With r2SCAN+rVV10, we obtain for CaThGeTe in P4/mmm a modulus of elasticity in shear of 39 GPa and a Young's modulus of 97 GPa.
Calculations on Sn9Sb6OSe2 in P31m, no. 157 with DFT-r2SCAN yield a modulus of elasticity in shear of 14 GPa and a Young's modulus of 36 GPa.
Calculations on Sr3La5Al8O24 (strontium lanthanum aluminum oxide) in Pm-3m, no. 221 with DFT-r2SCAN yield a modulus of elasticity in shear of 103 GPa and a Young's modulus of 262 GPa.
Calculations on 4H-Ag in P63/mmc with r2SCAN+rVV10 yield a modulus of elasticity in shear of 32 GPa and a Young's modulus of 89 GPa. Measurements on Ag (fcc, Fm-3m) find a shear modulus of 30.3 GPa and a Young's modulus of 83 GPa.
Calculations on Li3Zr2Ir4Te12 (lithium zirconium iridium telluride) in P2/m, no. 10 with r2SCAN+D4 yield a modulus of elasticity in shear of 28 GPa and a Young's modulus of 70 GPa.
With DFT-r2SCAN, we obtain for MgNi3N (magnesium nickel nitride) in Pm-3m, no. 221 a modulus of elasticity in shear of 69 GPa and a Young's modulus of 184 GPa.
With r2SCAN+U, we obtain for La2AlVO6 (lanthanum aluminum vanadium oxide) in C2/m, no. 12 a modulus of elasticity in shear of 59 GPa and a Young's modulus of 162 GPa.
Calculations on ReAl2 in I4/mmm with DFT-r2SCAN yield a modulus of elasticity in shear of 81 GPa and a Young's modulus of 212 GPa.
With DFT-r2SCAN, we obtain for SrCu4Al intermetallic in Cmmm, no. 65 a modulus of elasticity in shear of 36 GPa and a Young's modulus of 95 GPa.
Calculations on LiNb6Sb4Te10 in I-43m, no. 217 with DFT-r2SCAN yield a modulus of elasticity in shear of 63 GPa and a Young's modulus of 155 GPa.
Calculations on LiAl7O2N6 in P2/m, no. 10 with DFT-PBEsol yield a modulus of elasticity in shear of 93 GPa and a Young's modulus of 234 GPa.
Calculations on Bi2Ge3Te6 in R-3m with r2SCAN+rVV10 yield a modulus of elasticity in shear of 26 GPa and a Young's modulus of 63 GPa.
Calculations on LaFe4Sb12 (lanthanum iron antimonide) in Im-3, no. 204 with DFT-r2SCAN yield a modulus of elasticity in shear of 63 GPa and a Young's modulus of 146 GPa. Measurements on it find a shear modulus of 57 GPa (skutterudite, 298 K, 99% dense) and a Young's modulus of 141 GPa (skutterudite, 298 K, 99% dense).
Calculations on NiCo2Ta3Te6 in P31m with r2SCAN+rVV10 yield a modulus of elasticity in shear of 24 GPa and a Young's modulus of 62 GPa.
Calculations on IrS2 (iridium sulfide) in P-1, no. 2 with DFT-r2SCAN yield a modulus of elasticity in shear of 32 GPa and a Young's modulus of 77 GPa.
Calculations on LiY6Mg22 in Fm-3m with DFT-r2SCAN yield a modulus of elasticity in shear of 27 GPa and a Young's modulus of 67 GPa.
With r2SCAN+U, we obtain for Ca2Nd2FeNb3O14 in P2/c a modulus of elasticity in shear of 94 GPa and a Young's modulus of 238 GPa.
With r2SCAN+D4, we obtain for Y6GeTe5 in P-3m1, no. 164 a modulus of elasticity in shear of 33 GPa and a Young's modulus of 84 GPa.
With DFT-r2SCAN, we obtain for Cs2Ba4CuZn4Ge4Si25 in P1 a modulus of elasticity in shear of 52 GPa and a Young's modulus of 126 GPa.
With DFT-r2SCAN, we obtain for Co3NiSi4 (cobalt nickel silicide) in R3, no. 146 a modulus of elasticity in shear of 119 GPa and a Young's modulus of 306 GPa.
With r2SCAN+rVV10, we obtain for CsLi2Sb in Pmmn a modulus of elasticity in shear of 11 GPa and a Young's modulus of 27 GPa.
Calculations on Li2BeSiSe4 in I-4, no. 82 with DFT-r2SCAN yield a modulus of elasticity in shear of 23 GPa and a Young's modulus of 58 GPa.
Calculations on GaN (gallium nitride) in Pbca, no. 61 with DFT-r2SCAN yield a modulus of elasticity in shear of 109 GPa and a Young's modulus of 276 GPa. Experiment gives GaN (P63mc) a shear modulus of 123 GPa (isotropic average of measured elastic constants) and a Young's modulus of 308 GPa (single crystal).
With r2SCAN+rVV10, we obtain for CsPt2In3 intermetallic in P-3m1, no. 164 a modulus of elasticity in shear of 21 GPa and a Young's modulus of 55 GPa.